| Compound | Space group | System | Theory | Remark | Result | experimental value |
|---|---|---|---|---|---|---|
| Mn3RhN | Pm-3m | at 6 GPa | PBE+rVV10L | without LO-TO splitting | top zone-centre optical mode 623 cm^-1 | - |
| W3TaGeSi7 | Cm | - | r²SCAN | - | formation energy -0.3 eV/atom | - |
| As1 Bi4 I1 O4 | C2/m, monoclinic | +1.5% axial strain in the [001] direction | r2SCANh | - | calculated smallest direct gap 1.059 eV | - |
| CuSnO₂ (copper tin oxide) | P4mm, tetragonal | - | rev-vdW-DF2 | - | a-axis lattice constant 3.849 angstrom; length of lattice vector c 4.196 angstrom; mass density 5.722 g/cc; ⟨dNN⟩ 2.031 angstrom; shortest Cu nearest-neighbour distance 1.956 angstrom; distance from Cu to its farthest first-shell neighbor 1.956 angstrom | - |
| RuNiAl2 | P4/mmm | - | GGA-PBEsol | doubtful: it includes the strain energy of another functional's geometry | formation energy -0.7 eV/atom | - |
| ZrTi₃O₈ (zirconium titanium oxide) | C222, orthorhombic | - | GFN1-xTB (tight binding) | - | average volume per atom 11 Å³/atom | - |
| AlInN₂ (aluminum indium nitride) | P4/nmm, tetragonal | - | GGA-PBE | - | Hill-averaged shear modulus GH 92.46 GPa; aggregate Young's modulus Y (VRH) 236.5 GPa; elastic stiffness c11 385.0 GPa; elastic stiffness c12 51.45 GPa; elastic stiffness c13 120.8 GPa | - |
| Tl2AgTiF6 | Fm-3m | +0.5% biaxial strain in the (001) plane | GGA-PBE | - | average volume per atom 19 Å³/atom | - |
| Ge3 O8 Si1 | Cmmm, orthorhombic | - | GGA-PBEsol | - | static relative permittivity 13 | - |
| intermetallic Os₂FeSn | Fm3̄m, cubic | - | GGA-PBEsol | - | K0 247 GPa | - |
| TaNbO5 | Pmc21 | -1.5% biaxial strain in the (010) plane | GGA-PBE | - | effective mass of electrons 0.79 m₀ | - |
| Ga₂AlSb₃ (gallium aluminum antimonide) | P3m1, trigonal | - | GW (G₀W₀@PBE) | - | calculated smallest direct gap 0.825 eV | - |
| rhombohedral graphite (C) | R-3m | started as C2/m | GFN1-xTB (tight binding) | - | average volume per atom 9 Å³/atom | volume = 8.74 Å³/atom (diffraction) |
| pyrochlore AgTaO3 | Fd-3m | - | r²SCAN | - | a-axis lattice constant 10.42 angstrom; mass density 7.916 g/cc; ⟨dNN⟩ 2.107 angstrom | AgTaO3 (perovskite type): density = 9.244 g/cm³ (X-ray cell volume) |
| WMo₃N₄ (tungsten molybdenum nitride) | P2/m, monoclinic | -0.5% axial strain in the [010] direction | GGA-PBEsol | - | average volume per atom 10 Å³/atom | - |
| Se2 Te5 Zn7 | R3m, rhombohedral | -0.8% (0001) biaxial strain | Stillinger-Weber (force field) | - | total energy per atom referenced to zero strain 1.371 meV atom⁻¹; average in-plane stress (tensile positive) -1.065 GPa | - |
| LiFe₅F₁₂ (lithium iron fluoride) | Cmmm, orthorhombic | - | PBE+U | - | average volume per atom 12 Å³/atom | - |
| Li2Be2SiS | P4mm | - | DFT-LDA | - | average volume per atom 13 Å³/atom | - |
| α-quartz GeO₂ | P3₂21, trigonal | +2.4% (0001) biaxial strain | r2SCAN+D3(BJ) | - | calculated E_gap 3.8 eV | unstrained GeO2 (hexagonal, quartz type, P3121): band gap = 6.6 eV |
| MgCd₃Zn₄O₈ (magnesium cadmium zinc oxide) | Pm, monoclinic | +2.25% axial strain in the [001] direction | GGA-PBEsol | - | distance from O to its farthest first-shell neighbor 2.225 angstrom; average lateral strain -0.853 % | - |
| HfTi₃O₈ (hafnium titanium oxide) | C222, orthorhombic | under uniaxial strain of +2.25% in the [100] direction, other dimensions fixed | DFT-LDA | - | total energy per atom referenced to zero strain 5.821 meV atom⁻¹; uniaxial normal stress (compression negative) 6.957 GPa | - |
| Sc2GaAlSe6 | R3 | - | MACE-MPA-0 (machine-learned potential) | - | wavenumber of the lowest-lying optical phonon at the Brillouin zone centre (negative if imaginary) 67.06 cm^-1 | - |
| Ge1 S1 | Cmcm, orthorhombic | - | DFT-LDA | - | average volume per atom 19 Å³/atom | Ge1 S1 (Pnma): volume = 20.54 Å³/atom (diffraction) |
| B1 C2 N1 | Pmm2, orthorhombic | -2.25% equibiaxial strain in (100), other strain components zero | HSE06@PBE | - | calculated smallest direct gap 3.175 eV | - |